Crystal  Symmetry  System  Theory  Remark  Result  expt.
Na2YLaO4  P2/m  -  HSE06 hybrid DFT  doubtful: it includes the strain energy of another functional's geometry  heat of formation -2.82 eV atom⁻¹  -
Ga4NAs3  Pmm2  -  r2SCAN meta-GGA  -  heat of formation -0.33 eV atom⁻¹  -
Cs2CdSi  Cmcm  -  GGA-PBEsol  -  heat of formation -0.02 eV atom⁻¹  -
C6H17SbN2O5  P-1  -  PBEsol+D3(BJ)  -  average electron effective mass 1.23 m_e  -
KVN2  Fd-3m  -  AM05  -  calculated band gap 0.60 eV  -
β-GaSe  P63/mmc  -  HSE06+D3  -  calculated direct band gap 1.919 eV; median optical transition energy 5.849 eV  smallest direct gap 1.97 eV (powder, diffuse reflectance)
WCo7  Fm-3m  +2% (001) biaxial strain, out-of-plane dimension fixed  GGA-PBEsol  -  ΔE vs. the undeformed cell 13.63 meV atom⁻¹; average in-plane normal stress (+ tensile, − compressive) 9.996 GPa  -
Cr3Ge  Fm-3m  -  r2SCAN meta-GGA  -  heat of formation 0.02 eV atom⁻¹  -
In2RuAlO6  R-3  -  GGA-PBEsol  -  mean atomic volume 10.7 Å³ per atom  -
RuNb3C2N2  P3m1  -  r2SCAN+rVV10  -  heat of formation -0.51 eV atom⁻¹  -
MnNi3Co2  Amm2  -  MEAM (force field)  -  lowest ω_opt(Γ) (< 0 if imaginary) 124.1 1/cm  -
ScAg3As2O8  C2/m  -  MACE-MPA-0 (machine-learned potential)  -  heat of formation -1.44 eV atom⁻¹  -
CdZnS2  P4/mmm  on the lattice of CdZnSe2  N12  -  bulk modulus K 40 GPa  -
Mg2Sn3O8  C2/m  -  HSE06 hybrid DFT  -  mean atomic volume 12.4 Å³ per atom  -
LiHg2GaTe4  I-42m  -  PET-OMat-S (machine-learned potential)  -  second-order elastic constant C44 19.40 GPa; ν (Hill average) 0.299; longitudinal sound velocity v_l (polycrystalline) 2.794 km/s; transverse sound velocity v_t of the polycrystalline aggregate 1.495 km/s; Θ_D (elastic) 153.8 K  -
Sn2HfS6  -  sheet  MS0  -  conduction band minimum below the vacuum level 5.48 eV  -
HfZr2Ag  P4/mmm  -  HSE06 hybrid DFT  -  calculated band gap 0.00 eV  -
ZrTaAg8  C2/m  -  GGA-PBEsol  -  density ρ 11.03 g/cm³; mean nearest-neighbour (NN) spacing 2.832 Å; lattice parameter along the a axis 5.071 Å; length of lattice vector b 14.33 Å; c lattice constant 5.067 Å; lattice angle β of the conventional cell 111.9 deg  -
Ti8Ru3Pd  P4/mmm  -  GGA-PBEsol  -  mean density of states in a window of roughly ±0.4 eV centred on E_F 0.906 states/eV per atom; G_VRH 84.06 GPa; isotropic Young's modulus in the Voigt–Reuss–Hill (VRH) scheme 216.8 GPa; second-order elastic constant C11 311.8 GPa; second-order elastic constant C12 104.1 GPa; second-order elastic constant C13 119.2 GPa  -
SnTe  P63/mmc  started as NiAs type  OFR2  -  mean density of states in a window of roughly ±0.2 eV centred on E_F 0.161 states/eV per atom; average Fermi velocity 5.542 10⁵ m/s  -
IrCo4Al5  P4/mmm  -  HSE06 hybrid DFT  without LO-TO splitting  highest Γ-point phonon frequency 454 1/cm  -
TiAu6Zn  P4/mmm  -  GGA-PBEsol  -  calculated band gap 0.00 eV  -
Ga5Al3PSb7  Pmm2  -  AM05  doubtful: the gap is so narrow that the bands may be inverted  reciprocal of the direction-averaged inverse hole effective mass 0.078 m_e  -
MgGeAl2In2O8  Cm  -  GAM  -  average electron effective mass 1.31 m_e  -
HfNi6Ge6  P6/mmm  -1.5% equibiaxial strain in (0001)  HSE06 hybrid DFT  -  mean density of states in a window of roughly ±0.4 eV centred on E_F 0.393 states/eV per atom; ΔE vs. the undeformed cell 6.135 meV atom⁻¹; average in-plane normal stress (+ tensile, − compressive) -4.994 GPa  -
W2Si  P-31m  -2% equibiaxial strain in (0001)  GGA-PBEsol  -  reflectivity at 589 nm 49.99 %; optical constant n at 589 nm 4.252; k at 589 nm 2.536; optical constant n at 193 nm 1.398; k at 193 nm 2.379  -
Na2H4InO4Br  P4/nmm  in the Na2H4InO4Cl lattice  HSE06 hybrid DFT  -  average electron effective mass 0.42 m_e  -
NbPt2Se5Te  P3m1  -  r2SCAN-L  -  mean density of states in a window of roughly ±0.2 eV centred on E_F 0.356 states/eV per atom  -
SiC  P-4m2  -  PET-OMat-S (machine-learned potential)  -  mean atomic volume 10.8 Å³ per atom  SiC (R3m): volume 10.36 Å³/atom (diffraction)
C14H10In2Cl4O4  P-1  -  HSE06+D3(BJ)  -  heat of formation -0.46 eV atom⁻¹  -
Sn3S5Te  P31m  -  vdW-DF-cx  -  heat of formation -0.46 eV atom⁻¹  -
TiNbBi  P4/nmm  -  HSE06 hybrid DFT  without LO-TO splitting  highest Γ-point phonon frequency 275 1/cm  -